Calculated properties

linear response in r2SCAN gives Pt3Pr7 [P63mc] an electron-phonon coupling constant λ (r2SCAN) of 0.64.

linear response in r2SCAN predicts that SrErZn4 [P6/mmm] has an electron-phonon coupling constant λ (r2SCAN) of 0.39.

linear response in r2SCAN gives W2B [I4/m] an electron-phonon coupling constant λ (r2SCAN) of 0.69.

linear response in r2SCAN gives Pd2NiCa2 [Immm] an electron-phonon coupling constant λ (r2SCAN) of 0.11.

linear response in r2SCAN gives PdNiSi2 [Pmc21] an electron-phonon coupling constant λ (r2SCAN) of 0.31.

linear response in r2SCAN gives Nb3TiC4 [Cmmm] an electron-phonon coupling constant λ (r2SCAN) of 0.77.

linear response in r2SCAN predicts that Zr5In2N3 [R-3m] has an electron-phonon coupling constant λ (r2SCAN) of 0.49.

linear response in r2SCAN gives Nb2BN [Cmcm] an electron-phonon coupling constant λ (r2SCAN) of 0.58.

linear response in r2SCAN predicts that LaRhSi [P213] has an electron-phonon coupling constant λ (r2SCAN) of 0.32.

linear response in r2SCAN predicts that WTa [Fd-3m] has an electron-phonon coupling constant λ (r2SCAN) of 0.40.

linear response in r2SCAN predicts that Heusler AlHfNi2 [Fm-3m] has an electron-phonon coupling constant λ (r2SCAN) of 0.67.

linear response in r2SCAN predicts that BaPb6Sn2 [P4/mmm] has an electron-phonon coupling constant λ (r2SCAN) of 0.95.

linear response in r2SCAN predicts that Ti2ScN2 [Immm] has an electron-phonon coupling constant λ (r2SCAN) of 0.53.

Measurements on ScS (Fm-3m) find an electron–phonon coupling constant of 0.61 (rocksalt, ceramic, by McMillan's formula, specific heat with McMillan formula). linear response in r2SCAN predicts that rock-salt ScS has an electron-phonon coupling constant λ (r2SCAN) of 0.89.

linear response in r2SCAN predicts that Pt7TmSb2 [I4/mmm] has an electron-phonon coupling constant λ (r2SCAN) of 0.20.

linear response in r2SCAN predicts that Ga5CuSc [P4/mmm] has an electron-phonon coupling constant λ (r2SCAN) of 0.61.

linear response in r2SCAN gives ZnLa3O [Imma] an electron-phonon coupling constant λ (r2SCAN) of 0.75.